DFT results

GGA-PBEsol predicts that Al4SbP3 (space group #215) has a density of 2.992 g/cm³, a mean distance to the nearest neighbour of 2.422 Å, a lattice constant a of 5.636 Å, a mean distance from Sb to its 4 nearest neighbours of 2.570 Å and a mean distance from P to its 4 nearest neighbours of 2.400 Å. GGA-PBEsol gives RhCoNiAl3 (space group #99) a density of 6.905 g/cm³, a mean distance to the nearest neighbour of 2.486 Å, a lattice constant a of 2.910 Å, a lattice constant c of 8.563 Å and a mean distance from the Rh site to its 8 nearest neighbours of 2.559 Å. GGA-PBEsol gives AlB2N3 (space group #36) a density of 3.492 g/cm³, a mean distance to the nearest neighbour of 1.629 Å, a lattice constant a of 8.276 Å, a lattice constant b of 4.752 Å, a lattice constant c of 4.383 Å and a mean distance from Al to its 4 nearest neighbours of 1.881 Å. GGA-PBEsol predicts that YGa2 (space group #191) has a density of 6.253 g/cm³ and a lattice constant a of 4.162 Å. In the lab, it shows a = 4.2, c = 4.1 Å. GGA-PBEsol predicts that B3 AlAs (+3% [001] uniaxial strain) has a density of 3.657 g/cm³, a mean distance to the nearest neighbour of 2.469 Å, a shortest distance from As to its first shell of neighbours of 2.469 Å, a longest distance from As to its first shell of neighbours of 2.469 Å and a mean transverse strain of -0.957 %. When unstrained AlAs (zincblende, F-43m) is measured, the density is 3.74 g/cm³ (300 K). GGA-PBEsol gives MoAg (space group #129) a density of 10.47 g/cm³, a mean distance to the nearest neighbour of 2.668 Å, a lattice constant a of 3.254 Å, a lattice constant c of 6.106 Å and a mean distance from the Mo site to its 14 nearest neighbours of 2.929 Å. GGA-PBEsol gives Ta (space group Im-3m) (-0.5% biaxial strain in the (001) plane) a density of 17.11 g/cm³, a mean distance to the nearest neighbour of 2.836 Å, a shortest distance from Ta to its first shell of neighbours of 2.836 Å, a longest distance from Ta to its first shell of neighbours of 2.836 Å and a strain normal to the (001) plane of 0.553 %. In experiments on unstrained Ta (Im-3m), the density is 16.6 g/cm³ (bulk). GGA-PBEsol gives InBP2 (space group #115) a density of 4.447 g/cm³, a mean distance to the nearest neighbour of 2.165 Å, a mean distance from In to its 4 nearest neighbours of 2.481 Å and a mean distance from B to its 4 nearest neighbours of 2.060 Å.